Formula & Symmetry & Case & Functional & Remark & Result & experiment \\
\hline
NaAgPtF6 & P312 & - & r2SCAN meta-GGA & - & V/N 15 A^3/atom & - \\
Cd$_3$Mg$_3$S$_2$Se$_4$ & P3m1 & - & PET-OMat-S (machine-learned potential) & - & minimum optical phonon frequency ω$_{min}$ at the Γ point (imaginary modes negative) 24.79 1/cm & - \\
Zr$_2$AgZn$_6$ & P6/mmm & - & r2SCAN meta-GGA & - & formation enthalpy -0.2 eV per atom & - \\
HfAgGa$_2$ & P4/mmm & - & DFT (PBEsol) & - & minimum optical phonon frequency ω$_{min}$ at the Γ point (imaginary modes negative) 88.35 1/cm & - \\
GaAl$_3$N$_4$ & R-3m & ε$_{biax}$ = -3% in the (0001) plane & HSE06 hybrid DFT & - & computed min. direct gap 5.716 eV & Al0.75Ga0.25N (alloy, wurtzite, P63mc): band gap = 5.25 eV (film, 300 K, deep-UV photoluminescence) \\
Ca$_2$YS$_3$ & P-3m1 & uniaxially strained by +3% along [0001], zero transverse strain & r2SCAN+D3(BJ) & - & near-Fermi-level density of states (DOS, window half-width ≈ 0.2 eV) 0.217 states/eV per atom; energy difference ΔE with respect to the unstrained lattice 7.619 meV per atom; tension-positive uniaxial stress 3.675 GPa & - \\
Mg$_8$Sn$_3$Ge & Pm-3m & - & DFT (PBEsol) & - & formation enthalpy -0.2 eV per atom & - \\
CuGaSeS & Cc & - & DFT (PBEsol) & - & hole conductivity effective mass (directional harmonic mean) 0.231 mₑ; polycrystalline shear modulus in the Voigt-Reuss-Hill approximation 33.99 GPa; Hill-averaged Young's modulus 89.08 GPa; highest zone-center phonon frequency of the computed cell 335.3 1/cm; excess enthalpy over a mechanical mixture of I-42d CuGaSe$_2$ and I-42d CuGaS$_2$ 4.465 meV per atom; ν (Hill average) 0.310 & - \\
CuGaC$_4$P$_4$ & P-43m & - & GAM & - & hole conductivity effective mass (directional harmonic mean) 1.303 mₑ & - \\
Ti$_2$CSb & P6$_3$/mmc & - & SevenNet-0 (machine-learned potential) & without LO-TO splitting & highest phonon wavenumber at q = 0 (without LO–TO splitting) 459 1/cm & - \\
Ca$_2$MgIn$_3$Zn$_4$ & C222 & - & DFT (PBEsol) & - & near-Fermi-level density of states (DOS, window half-width ≈ 0.4 eV) 0.411 states/eV per atom; polycrystalline shear modulus in the Voigt-Reuss-Hill approximation 25.53 GPa; Hill-averaged Young's modulus 66.11 GPa; highest zone-center phonon frequency of the computed cell 253.0 1/cm; ν (Hill average) 0.294; polycrystalline longitudinal elastic wave velocity v$_l$ 4.019 km s⁻¹ & - \\
CoPd$_3$ & P4/mmm & ε$_{biax}$ = +2% in the (001) plane & CHGNet 0.3.0 (machine-learned potential) & - & energy difference ΔE with respect to the unstrained lattice 2.631 meV per atom; half-trace of the in-plane stress tensor (compression negative) 1.425 GPa & - \\